Calculated properties

Ba2 O6 Ru1 Ta1 (P4/mmm)
functional: SevenNet-l3i5 (machine-learned potential)
shear modulus (VRH average): 75.32 GPa
modulus of elasticity (Hill average): 195.5 GPa
c11: 291.9 GPa
c12: 114.7 GPa
c13: 107.0 GPa
c33: 222.2 GPa

Al1 As1 Ga5 N5 (Cm)
functional: SevenNet-l3i5 (machine-learned potential)
shear modulus (VRH average): 60.53 GPa
modulus of elasticity (Hill average): 157.6 GPa
Poisson's ratio (Voigt–Reuss–Hill average): 0.301
hardness (Vickers, empirical estimate): 9.141 GPa
longitudinal wave speed c_L in a polycrystal: 6.227 km/s
transverse wave speed c_T in a polycrystalline solid: 3.321 km/s

cubic perovskite AgMgF3 (Pm-3m)
functional: PBE+D3(BJ)
shear modulus (VRH average): 40.12 GPa
modulus of elasticity (Hill average): 104.0 GPa
c11: 152.9 GPa
c12: 51.25 GPa
c44: 34.24 GPa

Au4 Co1 (P-1)
functional: EAM (force field)
shear modulus (VRH average): 36.36 GPa
modulus of elasticity (Hill average): 102.1 GPa
maximum phonon frequency at Γ (simulation cell): 153.4 cm-1
Poisson's ratio (Voigt–Reuss–Hill average): 0.405
longitudinal wave speed c_L in a polycrystal: 3.567 km/s
transverse wave speed c_T in a polycrystalline solid: 1.429 km/s

alpha-cristobalite silica
functional: RPBE
shear modulus (VRH average): 40.19 GPa
modulus of elasticity (Hill average): 77.25 GPa
c11: 71.35 GPa
c12: 7.43 GPa
c13: 2.09 GPa
c33: 52.43 GPa
measured: shear modulus = 39.1 GPa (α-cristobalite, 298 K, isotropic average), Young's modulus = 65.2 GPa (single crystal, Brillouin scattering), C11 = 59.4 GPa (Brillouin scattering), C12 = 3.8 GPa (single crystal, Brillouin scattering), C13 = -4.4 GPa (single crystal, Brillouin scattering), C33 = 42.4 GPa (single crystal, Brillouin scattering)

C15 Laves phase BaPd2, in the unit cell of BaRh2
functional: MACE-MPA-0 (machine-learned potential)
shear modulus (VRH average): 34.49 GPa
modulus of elasticity (Hill average): 91.72 GPa
c11: 122.5 GPa
c12: 73.44 GPa
c44: 43.37 GPa
Poisson's ratio (Voigt–Reuss–Hill average): 0.330

As1 In2 P1 (R3m)
functional: PET-MAD-S 1.6 (machine-learned potential)
shear modulus (VRH average): 26.40 GPa
modulus of elasticity (Hill average): 69.08 GPa
c11: 101.5 GPa
c12: 42.20 GPa
c13: 36.23 GPa
c33: 109.2 GPa

niobium iron antimonide half-Heusler
functional: PET-OMat-S (machine-learned potential)
shear modulus (VRH average): 88.44 GPa
modulus of elasticity (Hill average): 220.4 GPa
c11: 310.0 GPa
c12: 62.04 GPa
c44: 70.35 GPa
Poisson's ratio (Voigt–Reuss–Hill average): 0.246